DFT results

Compound  Symmetry  System  measured  Functional  Remark  Result
Ru4Ge3Si  R3  -2% biaxial strain in the (0001) plane  -  HSE06@PBE  doubtful: the k-points may have missed a band edge, or a crossing of bands  calculated VBM–CBM gap 0.24 eV
fcc Au  -  -  bulk modulus 169 GPa (298 K)  GGA-PBEsol  -  bulk modulus 177 GPa
ordered Hg₀.₅Zn₀.₅Se₀.₅Te₀.₅  R3m  -  -  MACE-MPA-0 (machine-learned potential)  without LO-TO splitting  top zone-centre optical mode 183 cm-1
chalcopyrite CuGaSe₂  -  +0.5% [001] uniaxial strain  unstrained CuGaSe2 (I-42d): a = 5.618 Å; unstrained CuGaSe2 (chalcopyrite, I-42d): density 5.56 g/cm³  GGA-PBEsol  -  a 5.559 Å; lattice constant c 11.13 Å; D_calc 5.623 g cm⁻³; mean NN distance 2.395 Å; smallest first-neighbour distance of gallium 2.435 Å; longest Ga bond length in the first coordination shell 2.435 Å